First-principles data

Calculations on Ge8SSe7 (Pm) with LDA+SOC yield an electron effective mass m* of 0.22 m_e.
Measurements on ScAl3 (Pm-3m) find a bulk modulus of 91.5 GPa (L12 ordered cubic, 298 K). With optB86b-vdW, we obtain for L12 ScAl$_3$ a B$_0$ of 88 GPa.